According to HSE06 hybrid DFT, Ru2Cu (I4/mmm) (on the lattice of Ru2Pt) has a computed E_gap of 0.0 eV.

According to MS1, WC-type HfS has a computed E_gap of 0.0 eV.

According to PBE0, Sc2InGaN4 (Amm2) (-1.2% uniaxial strain along [100]) has a computed E_gap of 3.2 eV.

According to HSE06 hybrid DFT, HgSc2SeTe3 (P1) has a computed E_gap of 1.7 eV.

According to HSE06 hybrid DFT, Mg₃Se₂Te (Imm2) has a computed E_gap of 2.9 eV.

According to HSE06 hybrid DFT, ZrAuAl (P6₃mc) has a computed E_gap of 0.0 eV.

At the N12 level, Ca₂PdCuAl₄ (Amm2) shows a computed E_gap of 0.0 eV.

At the GW (G0W0 from HSE06) level, V₂MoO₈ (Cmm2) (uniaxially strained by -2.25% along [010]) shows a computed E_gap of 2.8 eV.

According to GFN1-xTB (tight binding), WMoSe₄ (Cm) (remark: doubtful: it relaxed to a cell whose proportions differ from the given one's by over 8%) has a computed E_gap of 1.2 eV. Measurements on Mo0.5W0.5Se2 (monolayer, P63/mmc) find an optical gap of 1.57 eV (monolayer, 300 K, photoluminescence).

According to BEEF-vdW, MoAs₂ (P6̄m2) (in the unit cell of CrAs₂) has a computed E_gap of 0.0 eV. In the lab, unstrained MoAs2 (C2/m) shows a band gap of 0 eV (a metal, no gap).

At the HISS level, YSn2N3 (P-3m1) shows a computed E_gap of 0.0 eV.

According to HSE06 hybrid DFT, Cd₂InAl₃O₈ (R3̄m) has a computed E_gap of 3.5 eV.

At the HSE06 hybrid DFT level, In₂Ga₂SbAs₃ (Cm) shows a computed E_gap of 0.4 eV.

At the HSE06 hybrid DFT level, Au₂O₃ (Fdd2) shows a computed E_gap of 2.5 eV.

According to sX-LDA, LiSbTe₂ (P4mm) (remark: doubtful: the gap is so narrow that the bands may be crossed or inverted) has a computed E_gap of 0.1 eV.

According to DFT-LDA, ZnSbP (I2₁2₁2₁) (in the unit cell of ZnAsP) has a computed E_gap of 0.0 eV.